DFT results

Q: What does B3LYP give for galena (lead monosulfide)?
A: The theoretical minimum direct energy gap is 1.133 eV.
When it is measured, the smallest direct gap is 0.41 eV (rocksalt, 300 K, direct).

Task: estimate the DFT-HSE06 result for HfTiPt2S8 (C2/m) (on the lattice of HfTiSn2S8).
Answer: theoretical minimum direct energy gap 1.525 eV

Q: What does WC give for a two-dimensional (2D) nanosheet of Sn2SeTe (remark: doubtful: the k-points may have missed a band edge, or a crossing of bands)?
A: The theoretical minimum direct energy gap is 0.782 eV.

Q: What does GFN1-xTB (tight binding) give for h-boron nitride (-3% uniaxial strain along [1-100])?
A: The theoretical minimum direct energy gap is 3.452 eV.
In experiments on BN (hexagonal (h-BN), P63/mmc), the smallest direct gap is 6.45 eV (film, doped, 300 K, photocurrent excitation spectroscopy).